First-principles data

With r²SCAN, we obtain for RePd₂ (P3̄m1) a volume of 14.7 Å³ per atom.

Calculations on PbCd₇Cl₁₂F₆ (P312) with HSE06+D3 yield a volume of 21.3 Å³ per atom.

Calculations on KB3C3N2 (P-6m2) with r²SCAN yield a volume of 16.1 Å³ per atom.

In experiments on NaB3O5 (P21/c), the volume is 11.12 Å³/atom (diffraction). With r²SCAN+rVV10, we obtain for sodium triborate (Pna2₁) a volume of 9.6 Å³ per atom.

Calculations on In₄(P₂O₇)₃ (C2) with r²SCAN yield a volume of 13.7 Å³ per atom.

In the lab, LaCu4P3 (P4/nmm) shows a volume of 15.40 Å³/atom (90 K, diffraction). Calculations on LaCu₄P₃ (P4/nmm) with r²SCAN yield a volume of 15.4 Å³ per atom.

With HSE, we obtain for Pt2OS (P-4m2) a volume of 15.4 Å³ per atom.

When BaBPO5 (P3221) is measured, the volume is 12.75 Å³/atom (diffraction). Calculations on BaBPO5 (P3221) with r²SCAN+rVV10 yield a volume of 12.7 Å³ per atom.